DFT results

1. NiPt3Zn4 (No. 10): DFT (r2SCAN) energy of formation -0.52 eV/atom
2. MgHg2CdS4 (I-42m): r2SCAN+rVV10 energy of formation -0.70 eV/atom
3. scheelite strontium tungsten oxide (No. 88): r2SCAN+U energy of formation -2.83 eV/atom; vs measured: formation enthalpy -1639 kJ/mol (298 K, Barin's thermochemical tables)
4. kesterite Cu2BeSnSe4: r2SCAN+rVV10 energy of formation -0.48 eV/atom
5. Be12Hf13Te12 (No. 59): r2SCAN+rVV10 energy of formation -0.60 eV/atom
6. Cs5F4 (No. 164): DFT (r2SCAN) energy of formation -2.47 eV/atom
7. CsSc2Zr2N5 (No. 11): DFT (r2SCAN) energy of formation -1.70 eV/atom
8. plumbic oxide (No. 10): DFT (r2SCAN) energy of formation -0.87 eV/atom; vs measured: PbO2 (tetragonal, P42/mnm): formation enthalpy -0.9556 eV/atom (293 K)
9. Cs2PtO2 (I4/mmm): r2SCAN+rVV10 energy of formation -1.20 eV/atom
10. Ag2HgSnTe3S (No. 8): r2SCAN+rVV10 energy of formation -0.17 eV/atom
11. BaSrTiO4 (No. 129): hybrid DFT (HSE06) energy of formation -3.12 eV/atom; vs measured: BaSrTiO4 (phase not stated): formation enthalpy -2276.1 kJ/mol
12. Rb5SnF4 (I-4): DFT (r2SCAN) energy of formation -2.31 eV/atom
13. SrCa2O3 (No. 12): DFT (r2SCAN) energy of formation -3.12 eV/atom
14. K2MgGeTe4 (I-42m): r2SCAN+rVV10 energy of formation -0.85 eV/atom
15. TaNb11Si11B (No. 38): DFT (PBEsol) energy of formation -0.63 eV/atom
16. RbSc2Ti3N6 (No. 11): DFT (r2SCAN) energy of formation -1.71 eV/atom